| crystal | space group | case | functional | remark | result | experiment |
|---|---|---|---|---|---|---|
| orthorhombic CsGaRhRuO₆ | C222₁ | - | hybrid DFT (HSE06) | - | calculated minimum direct energy gap 1.82 eV | - |
| monoclinic Li₂WO₄·H₂O | P2₁ | - | hybrid DFT (HSE06) | - | calculated minimum direct energy gap 6.87 eV; calculated band-gap energy (incl. SOC) 6.83 eV | - |
| rhombohedral Pa₂Ta₄Al₇ | R-3m | - | DFT (r2SCAN) | - | volumetric mass density 9.91 g/cc; decomposition energy ΔEd (compound minus competing phases) 26 meV/atom; cohesive energy 5.67 eV/atom; N(EF) 0.76 per eV per atom | - |
| Lu2VN2S2 | I41/acd | double counting: fixed, kelvin: 600 | r2SCAN+DMFT at 600 K with a fixed double counting | - | proportion of states on the magnetic ions at the poorer edge of the DMFT band gap, defined as 0 if the gap is absent or set by a broad band 0.00 % | - |
| tetragonal Na₄RuIr₃Ge₄ | P-4m2 | - | DFT (r2SCAN) | - | bulk modulus B0 53 GPa | - |
| cubic Sc₃ZrP₄ | Pm-3m | H interstitial | r2SCAN+rVV10 | - | binding energy of an extra hydrogen atom to the host lattice -1.04 eV; excess volume of the cell with one added H atom over the pristine cell 1.9 Å^3; change in total magnetization of the cell upon insertion of one H atom 0.00 μ_B | - |
| monoclinic Sr₃AlN₃ | C2/m | - | hybrid DFT (HSE06) | - | calculated band gap Eg 2.35 eV | - |
| Ra2PO2N2H | P212121 | (001) surface | r2SCAN+rVV10 | - | electron affinity at the semilocal level -1.03 eV; ionization potential (semilocal DFT) 2.31 eV | - |
| tetragonal Mg₂RhCuSb₂ | P-4m2 | - | r2SCAN+rVV10 | - | atomic volume 19.6 Å³ per atom | - |
| tetragonal MnNi₃Al₄ | P4/mmm | neutral Mn-site vacancy, manganese chemical potential at its upper limit | DFT (r2SCAN) | - | formation enthalpy 1.19 eV | - |
| orthorhombic Zn₃CoO₄ | Pmn2₁ | - | r2SCAN+U | - | largest atomic magnetic moment 2.50 μ_B; magnetic polarization J 0.00 T; energy of the lowest non-ferromagnetic order relative to the ferromagnetic state -1 meV per magnetic atom | - |
| orthorhombic CdZnSeS | P222 | - | DFT (r2SCAN) | - | mh* along the heaviest direction 0.92 m0; energy separation to the next band at the valence band maximum 0.08 eV; minimum VB1–VB2 splitting over states near the VBM 0.01 eV; absolute VBM offset between spin channels 0.00 eV | - |
| (20-1) monoclinic Mo₃Ga₃Ge₂As surface | C2 | - | r2SCAN+rVV10 | - | work function Φ 4.64 eV | - |
| cubic Sc₃Hf₃Ru₈Bi₂ | Pm-3m | - | DFT (PBEsol) | - | volumetric mass density 11.96 g/cc; decomposition energy ΔEd (compound minus competing phases) 58 meV/atom; N(EF) 0.24 per eV per atom | - |
| triclinic CeTi₁₄Sn₄TcO₄₀ | P-1 | - | hybrid DFT (HSE06) | - | calculated band gap Eg 2.74 eV | - |
| monoclinic CsTi₃O₆ | C2/m | - | DFT (PBEsol) | the magnetic order is undecided | largest atomic magnetic moment 0.24 μ_B; magnetic polarization J 0.08 T; unsigned degree of spin polarisation at EF 92 %; energy of the lowest non-ferromagnetic order relative to the ferromagnetic state 0.0 meV per magnetic atom | - |
| orthorhombic Cs₂AgNbS₄ | Fddd | - | r2SCAN+rVV10 | - | energy separation to the next conduction band at the CBM 0.11 eV; minimum VB1–VB2 splitting over states near the VBM 0.00 eV; effective hole mass mh* along the direction of smallest mass 0.90 m0; mh* along the heaviest direction 37.44 m0; absolute VBM offset between spin channels 0.00 eV; energy separation to the next band at the valence band maximum 0.04 eV | - |
| hexagonal BaNb₂WO₆ | P-62m | - | DFT (r2SCAN) | - | ionisation energy of a hydrogen-like donor 199.7 meV; hydrogenic donor radius 3.6 Å; static relative permittivity εr screening a point charge 10.6 | - |
| rhombohedral AgF₂ (silver difluoride) | R-3m | - | DFT (r2SCAN) | - | volumetric mass density 6.03 g/cc; decomposition energy ΔEd (compound minus competing phases) 102 meV/atom; cohesive energy 2.77 eV/atom | AgF2 (Pbca): density = 5.942 g/cm³ (293 K) |
| tetragonal CaBe₂Ge₂ | I4/mmm | NSP calculation | DFT (r2SCAN) | - | atomic volume 16.0 Å³ per atom | CaBe2Ge2 (P4/nmm): volume = 16.03 Å³/atom (diffraction) |
| orthorhombic Ta₅VS₄ | Aem2 | - | DFT (r2SCAN) | - | calculated band gap Eg 0.13 eV | - |
| hexagonal Hf₂Pd₄Pt₉ | P6₃/mcm | - | DFT (r2SCAN) | - | atomic volume 15.6 Å³ per atom | - |
| SrNi2 | P-3m1 | - | r2SCAN+rVV10 | the magnetic order is undecided | net magnetic moment μ 0.17 μ_B/atom | - |
| monoclinic K₃HgInTeS₃ | P2₁/c | - | DFT (r2SCAN) | - | bulk modulus B0 19 GPa | - |